Computed values

According to DFT (r2SCAN), Ca2Zn4Al3 (Cmce) has a Drude plasma frequency of 4.22 eV, an rms Fermi velocity ⟨v_F²⟩^(1/2) of 6.25 ×10⁵ m/s, a ρ·λ of 18.4 ×10⁻¹⁶ Ω m², a smallest intraband plasma frequency of 3.30 eV, a plasma frequency along the direction where it is highest of 4.86 eV and a product of resistivity and electron mean free path along the most favourable axis of 14.8 ×10⁻¹⁶ Ω m².

At the r2SCAN+rVV10 level, Cl8 Li1 Pu2 (C2/m, No. 12) shows a modulus of the Pu atomic spin moment with SO coupling of 4.12 μ_B and a total spin mag. moment incl. SO coupling of 8.69 μB per formula unit.

At the r2SCAN+U shifted to the HSE06 gap level, B2 Cr1 O6 Y1 (R-3, No. 148) shows a direct absorption onset at α = 1 μm⁻¹ of 5.14 eV, a calculated absorption edge offset above E_g of 0.30 eV, a direct absorption onset at α = 10 μm⁻¹ of 5.43 eV, an α_direct at λ = 589 nm of 0.00 per μm and a maximum theoretical PV efficiency for a 0.5-micrometer-thick absorber (direct absorption only) of 0.0 %.

According to DFT (r2SCAN), In1 Nb1 Ta1 (I4mm, No. 107) has a real part of the relative permittivity at 633 nm of 5.1 and an ε″(633 nm) of 19.

At the DFT (r2SCAN) level, θ-Al2O3 shows a shear modulus G of 113 GPa, a Young's modulus of elasticity of 287 GPa, a Poisson's ratio σ of 0.27, a density of 3.62 g/cc, a bulk modulus B of 204 GPa and a universal elastic anisotropy (A_U) of 0.73. Experiment gives it a density of 3600 kg/m³ (θ, approximate value). Experiment gives Al2O3 (R-3c) a Poisson's ratio of 0.235 (isotropic average of measured elastic constants). Experiment gives Al2O3 (corundum, R-3c) a bulk modulus of 257 GPa (isothermal). Experiment gives Al2O3 (phase not stated) a shear modulus of 159 GPa (ceramic, 99.9% alumina, commercial grade, sonic method) and a Young's modulus of 386 GPa.

At the hybrid DFT (HSE06) level, AuSc2NpO8 (C2/m) shows a calculated bandgap energy of 2.4 eV.

At the r2SCAN+U level, MnGeO4 (I41md) shows an atomic volume of 9 Å^3/atom.

According to r2SCAN+rVV10, Cs3ScS3 (C2/m) has an energy separation ΔE to the next valence band of 0.03 eV.

According to DFT (r2SCAN), YMg6Hf (Cmmm) has a density of states at the Fermi energy of 0.43 per eV per atom.

At the DFT (r2SCAN) level, La3 O7 Sb1 (Cmcm, No. 63) shows a m_e* (DOS) of 0.64 m₀, a N_C (300 K) of 1.3e+19 cm⁻³, an E_CB2 − E_CB1 of 1.11 eV, a m_h of 2.1 m₀, a hole density-of-states effective mass of 2.5 m₀ and a valence band effective density of states N_v at 300 K of 1e+20 cm⁻³.

According to DFT (r2SCAN), Ga4 Ir1 Pt1 (I4_1/amd, No. 141) has an atomic volume of 17 Å^3/atom.

According to r2SCAN+rVV10, Se4 Tl3 U1 (P2/c, No. 13) has a modulus of the U atomic spin moment with SO coupling of 1.26 μ_B.

At the r2SCAN+U shifted to the HSE06 gap level, Ba3 O9 V1 Zr2 (C2/m, No. 12) shows a calculated absorption edge offset above E_g of 1.44 eV, a direct absorption onset at α = 10 μm⁻¹ of 4.42 eV, an α_direct at λ = 589 nm of 0.00 per μm and a maximum theoretical PV efficiency for a 0.5-micrometer-thick absorber (direct absorption only) of 0.5 %.

At the r2SCAN+rVV10 level, Bi1 Ca1 La1 (I4/mmm, No. 139) shows a magnetic moment of 0.1 μB/atom.

According to DFT (r2SCAN), Ag2 In1 Mg1 (P6_3/mmc, No. 194) has a width of the hyperbolic frequency range of 0.00 eV and a mean interband ε″ (800–2500 nm) of 17.

According to DFT (r2SCAN), Ag3 Au3 Pt2 (Immm, No. 71) has an avg. Bader charge (Pt) of -0.19 e, an avg. Bader charge (Ag) of 0.26 e and an avg. Bader charge (Au) of -0.14 e.

According to DFT (r2SCAN), O8 Rb3 Sm1 V2 (P-3m1, No. 164) has a m_e* (DOS) of 2.4 m₀, a N_C (300 K) of 9.4e+19 cm⁻³, an E_CB2 − E_CB1 of 0.00 eV, a m_h of 4.3 m₀, a hole density-of-states effective mass of 12 m₀ and a valence band effective density of states N_v at 300 K of 1e+21 cm⁻³.

At the r2SCAN+U shifted to the HSE06 gap level, Co1 F4 Rb1 (P-1, No. 2) shows a long-wavelength refractive index of 1.52, an ion-clamped dielectric constant of 2.30, an index of refraction n for 589 nm light of 1.54, a Δn (long-wavelength limit) of 0.089, a refractive-index anisotropy at 589 nm of 0.102 and an Abbe number V_d of 32.

At the r2SCAN+rVV10 level, PaHICl (R3m) shows a first-neighbor distance r(Pa–H) of 2.25 Å, a first-neighbor distance r(Pa–Cl) of 2.91 Å and a first-neighbor distance r(H–I) of 3.16 Å.

At the DFT (r2SCAN) level, Ag2 Cl6 Li3 (C2/m, No. 12) shows a magnetic moment on the silver atom of 0.22 μ_B.

According to r2SCAN+U, LuFe4Cm3O12 (Pm, No. 6) has a Lu-site V_zz of -17.5 ×10²¹ V/m², an EFG asymmetry parameter η at the Lu site of 0.56, a Lu NQCC (absolute value) of 1473 MHz and a Lu NQR frequency ν_NQR (highest line) of 305 MHz.

At the DFT (r2SCAN) level, Fe4 Pd1 Pt5 (P4/mmm, No. 123) shows a n(Fe 3d) per atom summed over filled states of 6.5, an occupied Fe 3d band centre relative to E_F of -3.37 eV, a n(Pd 4d) per atom summed over filled states of 9.3, an occupied Pd 4d band centre relative to E_F of -2.55 eV, a n(Pt 5d) per atom summed over filled states of 9.0 and an occupied Pt 5d band centre relative to E_F of -3.65 eV.

At the DFT (r2SCAN) level, Zr4BiAsP2 (P-6m2) shows a shear modulus G of 74.3 GPa, a Young's modulus of elasticity of 186 GPa, a Poisson's ratio σ of 0.25, a density of 7.13 g/cc, a bulk modulus B of 123 GPa and a universal elastic anisotropy (A_U) of 0.55.

At the r2SCAN with spin–orbit coupling level, Al7 In1 La8 O24 (Pm-3m, No. 221) shows a spin-orbit-induced spin splitting in the valence band of 0.00 meV, an α (VB spin splitting) of 0.00 eV Å, a conduction-band spin splitting of 0.00 meV and a conduction-band spin-splitting coefficient α of 0.00 eV Å.